We ran TPSSh on Al8N4AsP3 in Cm (uniaxial strain ε = +1.5% along [010]) and found that its calculated E_g is 0.7 eV.
We ran r2SCAN meta-GGA on CoFe2 in P-3m1 (+1.2% biaxial strain parallel to (0001)) and found that its calculated E_g is 0.0 eV.
When PtSrH4 in Immm (shear strain of +1.12% between the [001] and [100] directions) is calculated with HSE06 hybrid DFT, the calculated E_g is 2.5 eV.
When rutile-type ZrO2 is calculated with PBE0, the calculated E_g is 6.0 eV. As measured, ZrO2 (phase not stated) has a band gap of 5.8 eV.
When elpasolite AlKCs2F6 is calculated with GGA-PBEsol, the calculated E_g is 7.0 eV.
We ran OFR2 on FePdS2 in P-6m2 (on the lattice of VPdS2) and found that its calculated E_g is 0.0 eV.
When NpSe2 in P4/nmm is calculated with HSE06 hybrid DFT, the calculated E_g is 0.0 eV.
When C3H20N4O10 in Fmm2 (at 1 GPa) is calculated with HSE06+D3(BJ), the calculated E_g is 6.7 eV.
When C2N2S in Pbca (biaxially strained by +3% in the (100) plane, cell otherwise fixed) is calculated with HSE06+D3(BJ), the calculated E_g is 5.1 eV.
We ran r²SCAN+D3(BJ) on CO2 in Pnma (Pnma starting geometry) and found that its calculated E_g is 7.3 eV.
When ScCo2C in P6222 (at 10 GPa) is calculated with DFT-LDA, the calculated E_g is 0.0 eV.
We ran MS0 on CoTa5Si2 in P-4m2 (constrained to the V5CoSi2 lattice) and found that its calculated E_g is 0.0 eV.
When ScHfCoNi in F-43m is calculated with GGA-PBEsol, the calculated E_g is 0.0 eV.
We ran HSE06 hybrid DFT on BaPdS2 in Cmcm (-2% biaxial strain in the (001) plane) and found that its calculated E_g is 1.7 eV.
We ran HSE06 hybrid DFT on HfSnSe2Te2 in C2/m and found that its calculated E_g is 0.0 eV.
We ran HSE06 hybrid DFT on CrMoAs2 in Pmc21 (at 8 GPa) and found that its calculated E_g is 0.0 eV.
When Mn4CaBaAs4 in Pm is calculated with HSE06 hybrid DFT (remark: not the ground state), the calculated E_g is 0.0 eV.
We ran GGA-PBEsol on 1T-PdSe2 in P-3m1 (+2% uniaxial strain along [1-100]) and found that its calculated E_g is 0.0 eV. As measured, unstrained PdSe2 (layered pentagonal, Pbca) has a band gap of 0.49 eV (300 K, photoconductor spectral response).
When SnTeS4 in P-1 (-1% biaxial strain parallel to (100)) is calculated with GW (G₀W₀@r²SCAN), the calculated E_g is 1.4 eV.
When C14H4O12 in P-1 is calculated with GW (G₀W₀@r²SCAN), the calculated E_g is 4.7 eV.
We ran DFT-LDA on Rh2MnZr in P4/mmm and found that its calculated E_g is 0.0 eV.
When In3BN2P2 in P3m1 is calculated with HSE06 hybrid DFT, the calculated E_g is 0.0 eV.
We ran HISS on 1T-NbS2 in P-3m1 and found that its calculated E_g is 0.0 eV. As measured, NbS2 (phase not stated) has a band gap of 0 eV (a metal, no gap).
We ran HSE06 hybrid DFT on HfRuCl6 in P-31m and found that its calculated E_g is 3.1 eV.